Simulation summary

Crystal  Space group  Case  Method  Remark  Result  measured
WMo<sub>2</sub>S<sub>6</sub>  -  2D slab  DFT (PBEsol)  -  EA 4.17 eV  -
zinc-blende tin carbide  #216  neutral vacant carbon site, 32-site supercell  DFT (PBE)  doubtful: the moment doesn't fit the electron count, so bands are partly filled on this k-mesh  total magnetic moment per cell 0.666 μB; largest local magnetic moment (spin contribution) 0.048 μB  -
Au<sub>3</sub>AgIn(11-20) surface  #156  9.2 Å thin film  r2SCAN meta-GGA  doubtful: it includes the strain energy of another functional's geometry  E<sub>surf</sub> 0.76 J/m2  -
HfZrN2  C2/m  -  PET-OMAD-S (machine-learned potential)  without LO-TO splitting  highest phonon wavenumber at q = 0 (without LO–TO splitting) 549 cm⁻¹  -
ZrGeO4  F222  As substituting for O (3-fold site), under +1.5% of biaxial strain in the (110) plane (on the ordered crystal's own axes), 1 in 20  HSE06@PBE  -  calculated E<sub>LUMO</sub> − E<sub>HOMO</sub> 1.793 eV; total magnetic moment per cell 1 μB; largest local magnetic moment (spin contribution) 0.305 μB  -
InAlPSb(11-20) surface  #160  6.4 Å thin film  r2SCAN meta-GGA  -  calculated min. direct gap 0.756 eV  -
β-germanium nitride(0001) surface  -  6.2 Å thin film  DFT (PBEsol)  -  E<sub>surf</sub> 2.08 J/m2  -
Ag<sub>2</sub>IBr(100) surface  #129  4.3 Å thin film  HSE06@PBE  -  ionization potential (IP) 6.49 eV  -
HfOS (hafnium oxysulfide)  #198  (001) surface, 11.3 Å thin film  PBE0@PBE  -  calculated bandgap energy 4.03 eV  -
TiIn  P4/mmm  -  DFT (PBEsol)  -  unit cell dimension a 2.962 angstrom; lattice parameter c 4.191 angstrom; mass per unit volume 7.347 g/cm³; average nearest-neighbor distance 2.962 angstrom; smallest interatomic separation 2.962 angstrom  -
SnS<sub>2</sub> (tin disulfide)  #227  (001) surface, 10.6 Å thin film  DFT (PBE)  -  EA 5.10 eV  SnS2 (2H polytype, hexagonal layered, P-3m1): electron affinity 4.16 eV (single crystal, (001) face, 300 K, IPES and XPS secondary electron cut-off)
Lu<sub>2</sub>AlGaO<sub>6</sub>  #8  -  DFT (PBE)  -  effective mass of electrons 0.37 m0  -
RuCuAl2  Cmme  (110) surface, 6.4 Å film  DFT (PBE)  -  electronic density of states near the Fermi level (within about 0.2 eV) 0.506 states/eV per atom  -
Nb<sub>2</sub>O<sub>5</sub> (niobium pentoxide)  #59  (010) surface, 6.4 Å thin film  DFT (PBEsol)  -  calculated min. direct gap 2.853 eV  bulk Nb2O5 (orthorhombic T-phase, Pbam): band gap 3.42 eV (powder, UV-vis spectroscopy)
GeSiO<sub>4</sub>(100) surface  #31  4.2 Å thin film  DFT-LDA  doubtful: it includes the strain energy of another functional's geometry  E<sub>surf</sub> 2.73 J/m2  -
Na2Au2TeSe  Amm2  -  MACE-MPA-0 (machine-learned potential)  doubtful  formation energy -0.55 eV atom⁻¹  -
Pb2CdHg3Se2Te4  Cm  -  PBE0  -  calculated bandgap energy 1.89 eV  -
zinc-blende hafnium carbide(110) surface  #216  3.5 Å thin film  DFT (PBEsol)  -  ionization potential (IP) 3.82 eV  -
Zr<sub>4</sub>CoAu(100) surface  #97  13.3 Å thin film  MACE-MPA-0 (machine-learned potential)  -  E<sub>surf</sub> 1.56 J/m2  -
Mg<sub>2</sub>CdZn<sub>2</sub>O<sub>5</sub>  #8  -  HSE06 hybrid DFT  -  calculated maximum gap around the Fermi energy 2.700 eV; calculated E<sub>LUMO</sub> − E<sub>HOMO</sub> 2.700 eV  -
Ga8Se5S3  P3m1  -  PBE+D3(BJ)  -  unit cell dimension a 3.716 angstrom; lattice parameter c 31.49 angstrom  -
CSi3  P3m1  neutral Si vacancy (next to 1 C), 36-atom cell, Si-rich  r2SCAN meta-GGA  -  defect formation enthalpy ΔH<sub>f</sub> -0.66 eV  -
WTi<sub>3</sub>Se<sub>5</sub>S<sub>3</sub>  #156  -  rVV10  -  electronic density of states near the Fermi level (within about 0.4 eV) 0.357 states/eV per atom  -
ε-indium sulfide  -  -  WC  -  c<sub>44</sub> 18.66 GPa; Poisson's ratio (Voigt–Reuss–Hill average) 0.361; speed of sound (longitudinal, polycrystalline) 4.767 km s⁻¹; polycrystalline transverse sound velocity 2.223 km s⁻¹; elastic Debye temperature θ<sub>D</sub> 264.2 K  -
InGaSe2  R3m  sheet, 4 layers  PBE+D3(BJ)  -  cleavage energy E<sub>cl</sub> 0.33 J/m2  -
AlBN<sub>2</sub>  #8  -  optB88-vdW  -  calculated maximum gap around the Fermi energy 3.061 eV; calculated E<sub>LUMO</sub> − E<sub>HOMO</sub> 3.061 eV  -
Ca3Ag3P2As  P31m  neutral Ca vacancy, 27-atom cell, from the pure elements  DFT (PBEsol)  -  defect formation enthalpy ΔH<sub>f</sub> 3.74 eV  -
Bi<sub>2</sub>GaSbTe<sub>6</sub>  #8  -  PBE+D3(BJ)  -  V/N 32.7 Å³ per atom  -
CaH<sub>2</sub>O<sub>2</sub>  #164  2D slab, 1-layer slab  PBE0@PBE  -  EA 0.65 eV  -
Sr<sub>4</sub>Se<sub>3</sub>S  #221  -  DFT (PBE)  -  V/N 30.4 Å³ per atom  -
MgZn<sub>3</sub>O<sub>4</sub>  #8  -  DFT (PBEsol)  -  formation energy -1.80 eV atom⁻¹  -
Rb<sub>2</sub>SnF<sub>6</sub> (rubidium hexafluorostannate)  #147  neutral vacant rubidium site, supercell size: 27 atoms, reference: pure elements  PBE+D3  doubtful: it includes the strain energy of another functional's geometry  defect formation enthalpy ΔH<sub>f</sub> 7.39 eV  -